First-principles data

Within HSE06, Ge1 Mn2 (P6$_3$/mmc, no. 194) (biaxial ε$_∥$ = -1%, (0001) plane) is found to have a calculated band gap of 0.00 eV.
Lu3 Ni2 O6 (I4/mmm, no. 139) (fixed La$_3$Ni$_2$O$_6$ cell) was studied in PBEsol+DMFT, where its calculated band gap equals 0.00 eV.
Within rVV10, ordered ZrTiGe$_{0.5}$Si$_{0.5}$ (P4mm, no. 99) ((001) biaxial strain, ε$_∥$ = +2%, ε$_⊥$ = 0) is found to have a calculated band gap of 0.00 eV.
Within HSE06, NiAl$_3$ (nickel trialuminide) (C2/m, no. 12) (-1% uniaxial strain parallel to [100]) (remark: doubtful: it relaxed to a cell whose proportions differ from the given one's by over 8%) is found to have a calculated band gap of 0.00 eV. In the lab, unstrained NiAl3 (Pnma) shows a band gap of 0 eV (metallic, no gap).
As2 In3 Sb1 (P6$_3$mc, no. 186) was studied in HSE06, where its calculated band gap equals 0.00 eV.
Rb2Li2CaZnSe4 (C222) (+3.38% shear strain between [010] and [001]) was studied in PBE0, where its calculated band gap equals 3.72 eV.
Within MS-PBEl, As1 Cu1 Mg1 P1 Y1 (Cm, no. 8) is found to have a calculated band gap of 0.16 eV.
Be1 Cd1 Se4 Zn2 (R3m, no. 160) (fixed BeCdZn$_2$S$_4$ cell) was studied in PBEsol, where its calculated band gap equals 1.40 eV.
Within HSE06, Hf2 Mo1 (C2/m, no. 12) is found to have a calculated band gap of 0.00 eV.
Within PBEsol, Ag1 Cu3 Ni1 (Imm2, no. 44) (biaxial ε$_∥$ = +1.5%, (001) plane) is found to have a calculated band gap of 0.00 eV.
Within GLLB-SC, ordered WSe$_{1.5}$Te$_{0.5}$ (P3m1, no. 156) (biaxial ε$_∥$ = +3%, (0001) plane) is found to have a calculated band gap of 0.57 eV.
InAl6P4Sb3 (Cm) was studied in DD-r2SCANH, where its calculated band gap equals 1.07 eV.
Within HSE06, Ca2 O6 Sr1 Te1 (R-3, no. 148) is found to have a calculated band gap of 5.29 eV.
Ti5 Zn1 (P-6m2, no. 187) (fixed MgTi$_5$ cell) was studied in r2SCAN+SOC, where its calculated band gap equals 0.00 eV.
CuPd (P3m1) (on the lattice of RhPd) was studied in HSEsol+SOC, where its calculated band gap equals 0.00 eV. Measurements on unstrained CuPd (Pm-3m) find a band gap of 0 eV (metallic, no gap).
Mo1 Nb2 Zn1 (P4/mmm, no. 123) was studied in MS0, where its calculated band gap equals 0.00 eV.
Al1 Au1 Pd1 Zr1 (F-43m, no. 216) was studied in HSE06, where its calculated band gap equals 0.00 eV.
CsAsF6 (R-3m) was studied in HSE06@PBE, where its calculated band gap equals 7.57 eV.
Within GLLB-SC, Al2 Bi3 Ga1 H3 Rb3 (R3, no. 146) (+1% uniaxial strain parallel to [1-100]) is found to have a calculated band gap of 0.85 eV.
Within HSE06, Be1 Hg1 S3 Zn1 (Imm2, no. 44) (biaxial ε$_∥$ = +1.5%, (100) plane) is found to have a calculated band gap of 2.21 eV.
Within HSE06, In2Ga2NSb3 (P3m1) (+2.4% shear strain between [11-20] and [0001]) is found to have a calculated band gap of 0.00 eV.
Ag2 La3 Ni1 (P4/mmm, no. 123) (fixed Y$_3$NiAg$_2$ cell) was studied in HSE06, where its calculated band gap equals 0.00 eV.
ordered In$_{0.4}$Al$_{0.6}$As$_{0.4}$Sb$_{0.6}$ (R3m, no. 160) (biaxial ε$_∥$ = -1.5%, (0001) plane) was studied in TASK, where its calculated band gap equals 1.14 eV.
Within HSE06, Hf1 S2 Sn1 Te2 (P-3m1, no. 164) is found to have a calculated band gap of 0.00 eV.